Benchmark for Mn5O8 (C2/m)

Density: calculated: r2SCAN+U 4.89 g/cm³; hybrid DFT (HSE06) 4.94 g/cm³; r2SCAN+rVV10 5.05 g/cm³; PBE0 4.94 g/cm³; r2SCANh 4.99 g/cm³; DFT (PBE) 4.9 g/cm³; r2SCAN+U+rVV10 4.94 g/cm³; DFT (r2SCAN) 5 g/cm³; PBE+U 4.63 g/cm³; DFT (PBEsol) 5.141 g/cm³ | lab: 4.85 g/cm³ (monoclinic, 293 K)
Volume: calculated: DFT (r2SCAN) 10.3 Å³/atom; r2SCANh 10.32 Å³/atom; hybrid DFT (HSE06) 10.42 Å³/atom; r2SCAN+U 10.51 Å³/atom; DFT (PBE) 10.49 Å³/atom; PBE+U 11.1 Å³/atom; DFT (PBEsol) 9.983 Å³/atom; r2SCAN+rVV10 10.19 Å³/atom; PBE0 10.42 Å³/atom; r2SCAN+U+rVV10 10.4 Å³/atom | lab: 10.42 Å³/atom (diffraction)